Simulation summary

- SnGeSe2, sheet, +2.4% biaxial strain in its plane: DFT (PBE) (remark: doubtful) electron affinity 3.71 eV
- Ti5C2N3 (C2/m), +1% biaxial strain in the (001) plane: GFN1-xTB (tight binding) energy relative to the unstrained cell 2.748 meV/atom, mean in-plane stress, positive in tension 4.329 GPa
- HfGeO4 (P4/mmm): DFT (PBE) formation energy -2.07 eV per atom
- PtPdNi2Ge4 (Pm), (001) plane strained biaxially by +2.4%, remaining dimensions unchanged: MACE-MPA-0 (machine-learned potential) energy relative to the unstrained cell 14.31 meV/atom, mean in-plane stress, positive in tension 5.917 GPa
- 1T-titanium diselenide: rev-vdW-DF2 elastic constant C13 15.84 GPa, elastic constant C33 48.95 GPa, elastic constant C44 17.98 GPa [experimental value: C33 = 39 GPa (trigonal, single crystal, inelastic neutron scattering), C44 = 14.3 GPa]
- VTaNbO6 (C2/m): SevenNet-0 (machine-learned potential) lowest optical phonon at the zone centre (negative if imaginary) -28.19 cm⁻¹
- Co6Zn2BN (P4/mmm): MACE-MPA-0 (machine-learned potential) volume 10.7 Å³ per atom
- ScBa2TaO6 (Amm2): DFT (PBEsol) (remark: doubtful) hole mass (harmonic mean over directions) 1.641 m_e
- Ga4PAs3 (P3m1), at 6 GPa: PW91 calculated band gap 0.81 eV [experimental value: Ga4PAs3 (alloy, F-43m): band gap = 1.72 eV (film, photoluminescence)]
- proustite silver thioarsenite, (0001) plane strained biaxially by -3.6%, remaining dimensions unchanged: TPSS calculated smallest direct gap 1.272 eV [experimental value: unstrained Ag3AsS3 (R3c): smallest direct gap = 2.17 eV (optical absorption)]
- lanthanum sesquicarbide (I-43d): DFT (PBE) density of states within about 0.4 eV of the Fermi level 0.642 states/eV per atom
- CoNi3Ge4 (Pm), under uniaxial strain of -3% in the [001] direction, other dimensions fixed: DFT (PBEsol) density of states within about 0.2 eV of the Fermi level 0.322 states/eV per atom, energy relative to the unstrained cell 8.518 meV/atom, uniaxial stress, positive in tension -7.007 GPa
- lead(II) oxide (Pmn2_1), +0.8% biaxial strain parallel to (010): DFT-LDA (remark: doubtful) volume 17.9 Å³ per atom [experimental value: unstrained PbO (P4/nmm): volume = 19.83 Å³/atom (295 K, diffraction)]
- Pb2TiSnO6 (P4/mmm): DFT (PBE) volume 13.3 Å³ per atom
- NaBaZrBiO6 (P4/nmm): MACE-MPA-0+D3(BJ) (machine-learned potential) volume 14.9 Å³ per atom
- Mo4As3P (C2): DFT-LDA lattice constant a 4.635 Å, lattice constant b 11.35 Å, lattice constant c 4.635 Å, density 8.713 g/cm³, mean distance to the nearest neighbour 2.474 Å, β of the conventional cell 90.24 °
- wurtzite gallium arsenide: DFT (PBE) calculated smallest direct gap 0.485 eV [experimental value: GaAs (F-43m): band gap = 1.4 eV (300 K)]
- PbGe3 (P6_3mc), lattice fixed to that of SnGe3: DFT (PBE) density of states within about 0.2 eV of the Fermi level 0.153 states/eV per atom
- AuAsO2 (R-3m): HSE06 hybrid DFT calculated smallest direct gap 2.663 eV
- ZrTaCu2 (Pmma): DFT (PBE) density 10.13 g/cm³, mean distance to the nearest neighbour 2.600 Å, lattice constant a 4.036 Å, lattice constant b 3.072 Å, lattice constant c 10.56 Å, mean distance from the Ta site to its 13 nearest neighbours 2.927 Å
- baddeleyite-type hafnium oxide, +1.5% biaxial strain parallel to (001): HSE06@PBE calculated band gap 5.86 eV [experimental value: unstrained HfO2 (monoclinic, P21/c): band gap = 6.0 eV (approximate)]
- germanium carbide (Pmma): GFN1-xTB (tight binding) volume 13.0 Å³ per atom
- Pb2GeSi (C2/m), on the lattice of Sn2GeSi: vdW-DF-cx density of states within about 0.2 eV of the Fermi level 0.206 states/eV per atom
- AlB2-type chromium diboride (P6/mmm), at 16 GPa: DFT (PBE) net magnetic moment 0.25 μB per atom